First-principles data

## ferroelectric orthorhombic hafnium dioxide, +1.6% uniaxial strain along [010]
HSE06@PBE results
calculated bandgap: 6.28 eV
measured: unstrained HfO2 (phase not stated): band gap 5.8 eV

## KNaNiF4 (#42)
DFT (PBE) results
longest Ni bond length in the first coordination shell: 2.058 Å

## CaMgCd2Cl8 (P2/m), +2.25% shear strain between [010] and [100]
PBE+D3(BJ) results
remark: doubtful
harmonic mean of the directional hole effective masses: 1.642 m_e

## Hf4Ti3N7 (#12), +1% uniaxial strain along [010]
PET-OMAD-S (machine-learned potential) results
strain energy per atom: 1.171 meV/atom
uniaxial stress (+ tensile, − compressive): 3.524 GPa

## Mg4Sn3SiAs8 (#156)
PBE+rVV10L results
average DOS within approximately ±0.4 eV of the Fermi level: 0.176 states/eV per atom

## elemental silicon (#221), at 10 GPa
LAK results
average DOS within approximately ±0.2 eV of the Fermi level: 0.359 states/eV per atom
average Fermi velocity: 13.82 10⁵ m/s

## ZrGeSiO6 (P2)
rigid-ion Morse (force field) results
lowest ω_opt(Γ) (< 0 if imaginary): -38.96 cm-1

## MoSeTe (R3m), -2.4% biaxial strain in the (0001) plane
DFT (LDA) results
strain energy per atom: 15.80 meV/atom
average in-plane stress (tensile positive): -4.956 GPa

## HfSc2Fe (#123), on the lattice of HfTi2Fe
WC results
average DOS within approximately ±0.2 eV of the Fermi level: 0.876 states/eV per atom
average Fermi velocity: 3.102 10⁵ m/s

## HfTiMoN3 (#156)
PET-OMAD-S (machine-learned potential) results
lowest ω_opt(Γ) (< 0 if imaginary): 107.2 cm-1

## HSnPS3, 2D form
LAK results
E_vac − E_CBM: 3.49 eV

## ordered W0.5Mo0.5S2 (#164)
hybrid DFT (HSE06) results
calculated bandgap: 1.34 eV
measured: W0.5Mo0.5S2 (alloy, P63/mmc): band gap 1.4 eV (photoluminescence at ambient conditions)

## SnSi2C3 (#156)
PET-OMat-S (machine-learned potential) results
lowest ω_opt(Γ) (< 0 if imaginary): 135.0 cm-1

## Al7PAs6 (#44), +1% biaxial strain in the (001) plane, other dimensions held
DFT (PBE) results
average nearest-neighbour interatomic distance: 2.472 Å
minimum first-shell coordination distance d_min of As: 2.490 Å
longest As bond length in the first coordination shell: 2.504 Å

## Pb2BiNbO6 (#38), -3% biaxial strain in the (010) plane, other dimensions held
HSE06@PBE results
calculated bandgap: 2.45 eV

## Gd4IrGa12 (#229)
PBE+U results
atomic volume: 19.3 Å³ per atom

## trigonal Se (P3221), -1% biaxial strain in the (0001) plane
r2SCAN+D3(BJ) results
atomic volume: 26.2 Å³ per atom
measured: unstrained Se (P3121): volume 26.10 Å³/atom (diffraction)

## Nb3VO8 (#65), -1% uniaxial strain along [010]
SevenNet-0 (machine-learned potential) results
remark: not the ground state
atomic volume: 12.1 Å³ per atom

## Ge2Si (I-4m2)
DFT (r2SCAN) results
calculated bandgap: 0.77 eV

## magnesium tin nitride (#115)
DFT (PBE) results
atomic volume: 14.3 Å³ per atom

## hafnium(IV) selenide, 2D form
DFT (PBE) results
a-axis lattice constant: 3.770 Å
average nearest-neighbour interatomic distance: 2.688 Å
z_max − z_min of the atomic positions: 3.154 Å

## rorisite (CaFCl), on the lattice of SrFCl
SevenNet-l3i5 (machine-learned potential) results
elastic stiffness constant C11: 49.11 GPa
elastic stiffness constant C12: 10.36 GPa
elastic stiffness constant C13: 11.76 GPa
elastic stiffness constant C33: -19.03 GPa
elastic stiffness constant C44: 3.14 GPa

## CuCd2GaS4 (#121), -2.4% biaxial strain in the (100) plane
DFT (PBE) results
lowest ω_opt(Γ) (< 0 if imaginary): 60.28 cm-1

## NaCl-type sodium iodide, +1% biaxial strain in the (111) plane
DFT (PBE) results
harmonic mean of the directional hole effective masses: 0.838 m_e
strain energy per atom: 0.579 meV/atom
average in-plane stress (tensile positive): 0.258 GPa